Simulation summary

## monoclinic Ge5Se3S3 in Cm, #8
mBEEF results
N(E) within ~0.4 eV of EF: 0.363 states/eV per atom

## orthorhombic Ba3CaMg (0 0 1) surface in Cmcm, #63, thickness t = 12.5 Å
HSEsol results
N(E) within ~0.2 eV of EF: 1.204 states/eV per atom

## monoclinic ZrAg5 (1 1 0) surface in C2/m, #12, thickness t = 11.0 Å
DFT-PBEsol results
N(E) within ~0.2 eV of EF: 0.508 states/eV per atom

## monoclinic Co2Pd3Ni4 (0 0 1) surface in C2/m, #12, thickness t = 11.0 Å
DFT-HSE06 results
remark: doubtful: it includes the strain energy of another functional's geometry
surface energy per unit area: 1.33 J m-2

## ZnN6 in C2, Fe substituting for Zn, 1 in 4
HSEsol results
calculated highest occupied to lowest unoccupied eigenvalue gap: 3.405 eV
net spin magnetic moment per cell: 4 μB
maximum spin magnetic moment on a single atom: 3.409 μB

## monoclinic Mg3La3Cu3As2P4 in Cm, #8
vdW-DF2 results
direction-averaged hole mass mh (harmonic mean): 0.414 m₀

## B2 CoGa in Pm-3m, #221, Ca incorporated on the Co sublattice, 1 in every 16 substituted
DFT-PBEsol results
a: 2.881 Å
average nearest-neighbor distance at the 8-coordinate dopant site: 2.652 Å
change in cell volume per atom: 4.435 %

## Al2GeSe in Pmmm
DFT-PBEsol results
K0: 74 GPa

## tetragonal beryllium selenide (BeSe) in P4/nmm, #129, Sb incorporated on the Se sublattice, 1 in every 16 substituted
r2SCAN+D4 results
remark: doubtful: it includes the strain energy of another functional's geometry
energy of substitution: 3.41 eV

## monoclinic Ca4SmB3O10 in Cm, #8, neutral vacancy on the O sublattice (site 6 of 6), 36-site supercell
DFT-HSE06 results
remark: doubtful
calculated max. energy gap near EF: 2.763 eV

## monoclinic LaScZn8Ga4 in C2/m, #12
DFT-r2SCAN results
mass density: 6.841 g/cc
mean NN distance: 2.593 Å
a: 8.166 Å
b lattice parameter: 8.116 Å
c-axis lattice parameter: 7.508 Å
∠(a, c) of the conventional cell: 105.9 °

## SiS2 in Pna21
DFT-r2SCAN results
atomic volume: 22.2 A^3/atom
measured: SiS2 (I-42d): volume 21.34 Å³/atom (diffraction)